| formula | symmetry | theory | remark | result | experimental value |
|---|---|---|---|---|---|
| spinel CdAl2S4 | Fd-3m | r²SCAN | - | shear modulus 36.3 GPa; Young's modulus 95.7 GPa; Poisson ratio 0.32; density 3.58 g/cm³; hydrostatic bulk modulus 88.4 GPa; universal anisotropy index 1.8 | density = 3.65 g/cm³ (spinel, phase made at high pressure); CdAl2S4 (defect chalcopyrite, I-4): bulk modulus = 44.6 GPa (second-order Birch-Murnaghan fit, high-pressure X-ray diffraction) |
| Li2CdSnSe4 | Pna21 | r2SCAN+rVV10 | - | volume 26.0 Å³/atom | volume = 25.80 Å³/atom (293 K, diffraction) |
| C12H12F6N2O4Si | P21/c | r2SCAN+rVV10 | - | nearest neighbours (H–O) 1.00 Å; nearest neighbours (N–H) 1.04 Å; nearest neighbours (H–C) 1.08 Å; nearest neighbours (C–O) 1.21 Å; nearest neighbours (N–C) 1.33 Å; nearest neighbours (H–F) 1.56 Å | - |
| BaYZn2Ge2 | P63/mmc | r²SCAN | metallic, and in good metals electrons carry most of the heat | bulk over shear modulus 1.38; longitudinal sound speed 4.57 km/s; transverse sound speed 2.78 km/s; mean sound speed 3.07 km/s; Debye temperature 318 K; minimum lattice thermal conductivity 0.68 W/(m K) | - |
| Y12Cu6Sn | Im-3 | r²SCAN | - | electrons per atom (filled shells, Y 4d) 2.1; band centre from the Fermi level (filled shells, Y 4d) -1.60 eV; electrons per atom (filled shells, Cu 3d) 9.7; band centre from the Fermi level (filled shells, Cu 3d) -3.61 eV; electrons per atom (filled shells, Sn 5s) 1.4; band centre from the Fermi level (filled shells, Sn 5s) -7.75 eV | - |
| Na3Sc2PuTe6 | C2/m | r2SCAN+rVV10 | - | mean Bader charge (Na) 0.85 e; mean Bader charge (Sc) 1.72 e; mean Bader charge (Pu) 1.59 e; mean Bader charge (Te) -1.26 e | - |
| LaEuRu4Si4 | P4/mmm | r²SCAN | - | field gradient Vzz (La) -20.2 ×10²¹ V/m²; field gradient's asymmetry (La) 0.00; quadrupole coupling size (La) 101 MHz; highest NQR line (La) 21.5 MHz; field gradient Vzz (Eu) -18.9 ×10²¹ V/m²; field gradient's asymmetry (Eu) 0.00 | - |
| La2Rh4ZnSi3 | P-4m2 | r²SCAN | - | mean Bader basin volume (La) 20.1 Å³; mean Bader basin volume (Rh) 20.2 Å³; mean Bader basin volume (Zn) 13.0 Å³; mean Bader basin volume (Si) 14.4 Å³ | - |